formula  symmetry  functional  cell volume per atom [Å^3/atom]  expt.
cubic lanthanum nickel manganite  Fm-3m, no. 225  r2SCAN  11.4  -
cubic BiPb3  Pm-3m, no. 221  r2SCAN  31.5  -
orthorhombic Cl2FPS  Pnma, no. 62  r2SCAN+rVV10  24.6  -
wurtzite aluminum nitride  -  r2SCAN  10.4  volume = 10.43 Å³/atom (diffraction)